Simulation summary

Crystal & Space group & System & Method & Remark & Result & measured \\
\hline
KMgCuSe2 & P2/c & at 6 GPa & DFT-PBEsol & - & mean electronic relative permittivity 6.116; long-wavelength refractive index (mean over directions) 2.473 & - \\
MoBr₆ & P-31m & at 1.5 GPa & rVV10 & - & lowest optical phonon at the zone centre (negative if imaginary) 56.71 cm⁻¹ & - \\
MgAgSe2O6 & C2/m & +2.4% uniaxial strain along [100] & DFT-r2SCAN & - & density of states within about 0.2 eV of the Fermi level 0.236 states/eV per atom; energy relative to the unstrained cell 0.745 meV/atom; uniaxial stress, positive in tension 0.698 GPa & - \\
ordered Ba₀.₈Sr₀.₂Te & I4/mmm & - & DFT-HSE06 & without LO-TO splitting & highest zone-center phonon 131 cm-1 & - \\
TiTa₂CN₂ & P-3m1 & - & r2SCAN+SOC & - & density of states within about 0.2 eV of the Fermi level 0.426 states/eV per atom & - \\
ordered AlP₀.₄As₀.₄Sb₀.₂ & Imm2 & at 2 GPa & DFT-r2SCAN & - & volume 23 Å³/atom & - \\
Ca₂Ag₂Al & Immm & - & DFT-HSE06 & - & density of states within about 0.2 eV of the Fermi level 0.376 states/eV per atom; shear modulus (Hill average) 23.30 GPa; Young's modulus (Hill average) 59.97 GPa; Poisson's ratio (Hill average) 0.287; longitudinal speed of sound in a polycrystal 4.231 km/s; transverse speed of sound in a polycrystal 2.312 km/s & - \\
Rb₂NaAgTiSe₄ & C222 & at 8 GPa & r2SCAN+D3(BJ)-ATM & - & volume 25 Å³/atom & - \\
Zr₂CO & P4/mmm & - & DFT-HSE06 & - & density of states within about 0.2 eV of the Fermi level 0.310 states/eV per atom; mean Fermi velocity 8.623 10⁵ m/s; shear modulus (Hill average) 149.2 GPa; Young's modulus (Hill average) 370.6 GPa; elastic constant C11 418.3 GPa; elastic constant C12 201.0 GPa & - \\
TaNi₂B₄ & Immm & - & DFT-r2SCAN & - & density of states within about 0.2 eV of the Fermi level 0.368 states/eV per atom & - \\
Ti₂Pt₃ & C2/m & - & MACE-MPA-0 (machine-learned potential) & without LO-TO splitting & highest zone-center phonon 243 cm-1 & - \\
Pb5CdS5Se & P3m1 & - & DFT-HSE06 & - & calculated smallest direct gap 0.975 eV & - \\
Ti₂In & Cmcm & -2.25% biaxial strain in the (001) plane, other dimensions held & DFT-HSE06 & - & density of states within about 0.2 eV of the Fermi level 0.468 states/eV per atom; energy relative to the unstrained cell 18.68 meV/atom; mean in-plane stress, positive in tension -7.762 GPa & - \\
C₂INO & P-1 & - & r2SCAN+D3(BJ)-ATM & - & static dielectric constant 3 & - \\
Na₂NiZnO₄ & P2/m & -2.4% uniaxial strain along [100] & AM05 & - & density of states within about 0.2 eV of the Fermi level 0.433 states/eV per atom & - \\
PbSnSe₂ & P4/mmm & - & PET-OMAD-S (machine-learned potential) & - & volume 27 Å³/atom & - \\
MgBe₂Sb₂ & P-3m1 & - & WC & doubtful: it includes the strain energy of another functional's geometry & formation energy 0.0 eV/atom & - \\
ordered KNa₀.₅Li₀.₅S₀.₅Se₀.₅ & Pmm2 & - & DFT-r2SCAN & - & lowest optical phonon at the zone centre (negative if imaginary) 80.70 cm⁻¹; mean electronic relative permittivity 3.458; long-wavelength refractive index (mean over directions) 1.860 & - \\
alpha-cristobalite germanium dioxide & - & - & DFT-r2SCAN & - & volume 15 Å³/atom & GeO2 (P42/mnm): volume = 9.20 Å³/atom (diffraction) \\
ordered MnS₀.₂₅Te₀.₇₅ & R3m & on the lattice of Zn4STe3 & BLYP & - & density of states within about 0.2 eV of the Fermi level 0.853 states/eV per atom; spin polarisation near the Fermi level -34.02 %; largest spin moment on one atom 4.161 μB & - \\
Sr₂CaAg & P4mm & - & DFT-r2SCAN & - & resistivity times mean free path, ρλ (along c) 21.49 10⁻¹⁶ Ω m² & - \\
Y₂ZnIn & P4/mmm & +2.4% uniaxial strain along [001] & MACE-MPA-0 (machine-learned potential) & without LO-TO splitting & highest zone-center phonon 130 cm-1 & - \\
Hg2Zn3SSe4 & R3m & on the lattice of Cd2Zn3SSe4 & DFT-r2SCAN & - & calculated band gap 0.4 eV & - \\
LaAuGa₂ & R-3m & -1.5% biaxial strain in the (0001) plane & PET-MAD-S 1.6 (machine-learned potential) & without LO-TO splitting & highest zone-center phonon 187 cm-1 & - \\